DFT results

Mg7FeO8 (space group P4/mmm, tetragonal) by PBEsol => magnetic moment 0.2 Bohr magnetons per atom
Pd2NiIn (space group P4/mmm, tetragonal), lattice fixed to that of Pd2AuIn by WC => magnetic moment 0.1 Bohr magnetons per atom
FePtZnCu (space group I-4m2, tetragonal) by vdW-DF2 => magnetic moment 0.7 Bohr magnetons per atom
Mn4Fe3Ni (space group I4/mmm, tetragonal) by r2SCAN => magnetic moment 1.8 Bohr magnetons per atom
HoBi2O4Cl (space group P4/mmm, tetragonal) by LDA+U => magnetic moment 0.5 Bohr magnetons per atom
Mn4Bi3 (space group C2/m, monoclinic) by HISS => magnetic moment 2.3 Bohr magnetons per atom
WCoNi2Ge2 (space group P4mm, tetragonal) by HISS => magnetic moment 0.5 Bohr magnetons per atom
VTe (space group Cmcm), -2% biaxial strain in the (001) plane by PBEsol+SOC => magnetic moment 0.0 Bohr magnetons per atom
cubic K2ReCl6 by PBEsol (remark: not the ground state) => magnetic moment 0.3 Bohr magnetons per atom
MnSe (space group P-3m1, trigonal) by LDA => magnetic moment 0.0 Bohr magnetons per atom
Fe5PtPd3Ni (space group P4mm), -0.5% biaxial strain in the (100) plane by PBEsol => magnetic moment 1.6 Bohr magnetons per atom
Cr2TaNbC4 (space group P2/m) by PBEsol => magnetic moment 0.4 Bohr magnetons per atom
U2Cu4As5 (space group I4/mmm, tetragonal) by r2SCAN+SOC => magnetic moment 0.3 Bohr magnetons per atom
LaFe4Al8 (space group I4/mmm), at 5 GPa by HISS => magnetic moment 0.7 Bohr magnetons per atom
FeCo2Ga (space group Fm-3m), at 3 GPa by LDA => magnetic moment 1.2 Bohr magnetons per atom [observed: FeCo2Ga (Fm-3m) at ambient pressure: saturation moment per atom = 1.292 μB]
MnFePt2Ni4 (space group Pmm2, orthorhombic) by r2SCAN-L => magnetic moment 1.3 Bohr magnetons per atom